Calculated properties

When half-Heusler zirconium nickel stannide is calculated with DFT (r2SCAN), the energy of cohesion is 5.26 eV per atom.
When MnP-type palladium monogermanide (Pnma, No. 62) is calculated with DFT (r2SCAN), the energy of cohesion is 4.40 eV per atom.
We ran DFT (r2SCAN) on mullite-type Ga4Bi2O9 and found that its energy of cohesion is 4.61 eV per atom.
We ran RPA on CaMg2 (P63/mmc) (on the r2SCAN structure) and found that its energy of cohesion is 1.54 eV per atom.
When scandium silicide (Sc5Si3) (P6_3/mcm, No. 193) is calculated with r²SCAN+rVV10, the energy of cohesion is 5.27 eV per atom.
When NH6AsO4 (monoammonium arsenate) (I-42d, No. 122) is calculated with DFT (r2SCAN), the energy of cohesion is 3.68 eV per atom.
We ran DFT (r2SCAN) on B2 FeTi and found that its energy of cohesion is 4.89 eV per atom.
When NbS2Cl2 (C2/m, No. 12) is calculated with DFT (r2SCAN), the energy of cohesion is 4.23 eV per atom.
We ran r²SCAN+rVV10 on Na3Sn2ClF6 (R-3c) and found that its energy of cohesion is 4.02 eV per atom.
We ran r²SCAN+rVV10 on LiZnN (F-43m) and found that its energy of cohesion is 3.12 eV per atom.
We ran r²SCAN+rVV10 on RbBO2 (R-3c) and found that its energy of cohesion is 5.68 eV per atom.
When scheelite-type strontium molybdate(VI) (I4_1/a, No. 88) is calculated with DFT (r2SCAN), the energy of cohesion is 5.89 eV per atom.
When α-gadolinium dicarbide is calculated with DFT (r2SCAN), the energy of cohesion is 6.72 eV per atom.
We ran r²SCAN+rVV10 on FeB-type thorium monosilicide and found that its energy of cohesion is 6.31 eV per atom.
We ran DFT (r2SCAN) on Ba2HgS5 (Pnma) and found that its energy of cohesion is 3.76 eV per atom.
We ran DFT (r2SCAN) on demicheleite-(Br) (BiSBr) (Pnma) and found that its energy of cohesion is 2.81 eV per atom.
In experiments on HgF2 (Fm-3m), the cohesive energy is 2.25 eV per atom (heats of formation). We ran DFT (r2SCAN) on cubic mercury difluoride and found that its energy of cohesion is 2.35 eV per atom.
Measurements on Sc2O3 (Ia-3) find a cohesive energy of 7.03 eV per atom (with the zero-point motion left in, extrapolated to 0 K, from enthalpies of formation and atomisation). We ran DFT (r2SCAN) on cubic scandium sesquioxide (Ia-3, No. 206) and found that its energy of cohesion is 7.17 eV per atom.
As measured, TiS2 (P-3m1) has a cohesive energy of 4.94 eV per atom (heats of formation). When 1T-titanium disulphide (P-3m1, No. 164) is calculated with r²SCAN+rVV10, the energy of cohesion is 5.20 eV per atom.
Experiment gives InI (Cmcm) a cohesive energy of 2.35 eV per atom. We ran AFQMC on InI (indium monoiodide) (Cmcm, No. 63) (on the r2SCAN+rVV10 structure) and found that its energy of cohesion is 2.58 eV per atom.
When rubidium copper vanadium sulfide (Rb2CuVS4) (Fddd, No. 70) is calculated with DFT (r2SCAN), the energy of cohesion is 3.94 eV per atom.
When the Lu-Co compound LuCo3 (R-3m, No. 166) is calculated with DFT (r2SCAN), the energy of cohesion is 4.79 eV per atom.
When skutterudite Os4EuSb12 is calculated with r²SCAN+rVV10, the energy of cohesion is 4.35 eV per atom.
As measured, As (R-3m) has a cohesive energy of 285.3 kJ/mol (0 K). When gray As (R-3m) is calculated with DFT (r2SCAN) (remark: it relaxed far from the starting structure), the energy of cohesion is 2.87 eV per atom.
We ran DFT (r2SCAN) on SrBi2O6 (P-31m) and found that its energy of cohesion is 4.06 eV per atom.
When Nb2Cs3AsSe11 (Cc, No. 9) is calculated with r²SCAN+rVV10, the energy of cohesion is 3.76 eV per atom.
When CsCl-type MgY is calculated with r²SCAN+rVV10, the energy of cohesion is 3.19 eV per atom.
We ran DFT (r2SCAN) on double perovskite caesium sodium bismuth chloride and found that its energy of cohesion is 3.11 eV per atom.
When TiCl4 (tetrachlorotitanium) (P2_1/c, No. 14) is calculated with DFT (r2SCAN), the energy of cohesion is 3.81 eV per atom.
When the Pt-Al compound Pt2Al3 (P-3m1, No. 164) is calculated with DFT (r2SCAN), the energy of cohesion is 5.51 eV per atom.
We ran DFT (r2SCAN) on Fe2B2O5 (iron(II) pyroborate) (P-1, No. 2) and found that its energy of cohesion is 5.98 eV per atom.
When Sr2YNbO6 (P21/c) is calculated with r²SCAN+rVV10, the energy of cohesion is 6.66 eV per atom.